| compound | symmetry | experiment | functional | volume [Å³/atom] |
|---|---|---|---|---|
| Rh3Si | I4/mcm | - | DFT-r2SCAN | 13.3 |
| Ta5W | Cmmm | - | PET-OMAD-S (machine-learned potential) | 17.3 |
| corundum-type In2O3 | R-3c | volume 12.61 Å³/atom (diffraction) | DFT-r2SCAN | 12.8 |
| CoPt2Ni4 | R3m | - | EAM (force field) | 12.0 |
| SnGe8C | Cm | - | DFT-r2SCAN | 21.4 |
| ZrW2MoSe8 | Pmm2 | - | rev-vdW-DF2 | 21.5 |
| rhombohedral NdOF | R-3m | volume 14.74 Å³/atom (diffraction) | PET-OMat-S+D3(BJ) (machine-learned potential) | 14.9 |
| Zn3CdHg6S4Te6 | Pm | - | DFT-r2SCAN | 29.5 |
| Bi2O2S | Pnnm | - | r2SCAN+rVV10 | 17.6 |
| Hf2ZrPt2Se10 | Cm | - | rev-vdW-DF2 | 24.0 |
| CsTaSBr4 | C2 | - | DFT-PBEsol | 32.1 |
| Np4SO3 | Pm-3m | - | SevenNet-l3i5 (machine-learned potential) | 17.9 |
| K3NaAg2SbBi | Pm | - | DFT-r2SCAN | 33.0 |
| Hf4Nb3WC6 | P1 | - | DFT-PBEsol | 12.9 |
| ScPO4 | Cmcm | ScPO4 (I41/amd): volume 10.43 Å³/atom (diffraction) | DFT-r2SCAN | 11.8 |
| Cs2PdHgCl6 | I4/mmm | volume 30.03 Å³/atom (diffraction) | DFT-PBEsol | 28.8 |
| Zr3Fe2Cu | P4/mmm | - | DFT-r2SCAN | 16.2 |
| Mg3NiO4 | Cmmm | - | r2SCANh | 9.1 |
| Zr3HfTi2GeSi2 | Amm2 | - | DFT-PBEsol | 17.9 |
| Ti3S5Te | P31m | - | BEEF-vdW | 22.4 |
| CsRbCdPb | Ama2 | - | DFT-PBEsol | 43.5 |
| Ca4ZnCdN4 | Cmmm | - | PET-OMAD-S (machine-learned potential) | 16.2 |
| Pd3Te2 | Cmcm | - | PET-OMAD-S (machine-learned potential) | 19.4 |
| Nb4Si3 | I4/mmm | - | DFT-PBEsol | 15.7 |
| LaY3Ni14 | R3m | - | DFT-PBEsol | 13.7 |
| Mn12SiGe3 | Pm-3m | - | MACE-MPA-0 (machine-learned potential) | 11.7 |
| Cd4ZnSe3S2 | C2 | - | DFT-HSE06 | 26.3 |
| Nb5V3Pd | Imm2 | - | DFT-r2SCAN | 16.1 |
| CaScSe2 | P4/nmm | - | DFT-r2SCAN | 23.0 |
| Co5Te6 | R-3 | - | DFT-PBEsol | 18.1 |
| Ni3Pb | Pm-3m | - | PET-OMat-S (machine-learned potential) | 13.7 |
| CdHgZn2S4 | Cm | - | Stillinger-Weber (force field) | 22.2 |